DFT results

[HSE06] YAu [Cmcm], on the lattice of YPd: calculated E_g = 0.0 eV
[HSEsol+SOC] Pt2Ag5 [C2/m]: calculated E_g = 0.0 eV
[PBEsol+DMFT] hexagonal HoCo3B2 [P6/mmm], +3% uniaxial strain along [11-20], other dimensions held (remark: 4f levels left out): calculated E_g = 0.0 eV
[HSE06] chalcopyrite CuInSe2 [I-42d], at 1 GPa: calculated E_g = 0.8 eV [observed: CuInSe2 (chalcopyrite, I-42d) at ambient pressure: band gap 1.01 eV (quoted experimental gap-composition relation)]
[HSE12] cubic Rb2LiGaF6 [Fm-3m]: calculated E_g = 9.5 eV
[HSE06] rhombohedral Ti3Mo2 [R-3m], -1% biaxial strain in the (0001) plane: calculated E_g = 0.0 eV
[LDA] monoclinic K2GeBr4 [C2/m], on the lattice of K2SnBr4: calculated E_g = 2.1 eV
[DD-r2SCANH+SOC] Cs4Zn4AsP3 [Imm2]: calculated E_g = 1.3 eV
[HSE06] cubic TaNiGa [F-43m], -2% biaxial strain in the (001) plane: calculated E_g = 0.2 eV
[r2SCAN-L] rhombohedral PbSi3CGe3 [R3m]: calculated E_g = 0.0 eV
[r2SCAN-L] Ir2Au [Fd-3m], on the lattice of Ni2Au: calculated E_g = 0.0 eV
[HSE06] CuAgIn2S2Se2 [P1]: calculated E_g = 1.1 eV
[AM05] WVC2 [Amm2]: calculated E_g = 0.0 eV
[HSE06+D3(BJ)] dehydroxylated pyrophyllite (Al2Si4O11) [P-1], +1.5% biaxial strain in the (001) plane: calculated E_g = 6.1 eV
[BEEF-vdW] tetragonal Ni2AuCd [P4/mmm], -1% uniaxial strain along [100]: calculated E_g = 0.0 eV
[HSE06] cubic Cs2PoBr6 [Fm-3m]: calculated E_g = 3.3 eV